Q: What does DD-RSH-CAM with spin-orbit coupling give for Cd2 Cu1 Ga1 Te4 [I4̄2m, #121]?
A: The calculated band gap is 1.38 eV.

Task: estimate the revTPSS result for L12 Zr₃In.
Answer: calculated band gap 0.00 eV

Q: What does rev-vdW-DF2 give for Ba3 In1 N1 [C2/m, #12]?
A: The calculated band gap is 0.00 eV.

Q: What does r2SCAN+rVV10 give for Ga1 Sb2 Te1 [P4/mmm, #123]?
A: The calculated band gap is 0.00 eV.

Q: What does HSE06 give for Ru2SeS3 [R-3]?
A: The calculated band gap is 1.37 eV.

Q: What does HSE06 give for Cd6 Ge1 O8 [Fm3̄m, #225]?
A: The calculated band gap is 1.43 eV.

Task: estimate the HSE06 result for Na2 O2 Pd1 [Immm, #71].
Answer: calculated band gap 3.11 eV

Q: What does HSE06 give for Mn4 Nb2 O9 [P3̄c1, #165]?
A: The calculated band gap is 3.41 eV.

Task: estimate the r2SCAN result for N2 Pt1 Ti3 [P6₃/mmc, #194].
Answer: calculated band gap 0.00 eV

Task: estimate the HSE06 result for Ga1 Mg2 N4 P1 [Pc, #7].
Answer: calculated band gap 4.88 eV

Q: What does G0W0 with spin-orbit coupling give for Ag1 Ga1 Ge1 Se4 [I4̄, #82]?
A: The calculated band gap is 2.30 eV.
When Ag0.5Ga0.5Ge0.5Se2 (alloy, I-42d) is measured, the band gap is 1.85 eV (optical absorption).

Task: estimate the HSE06 result for seligmannite (PbCuAsS₃).
Answer: calculated band gap 1.68 eV
When it is measured, the band gap is 1.31 eV (orthorhombic).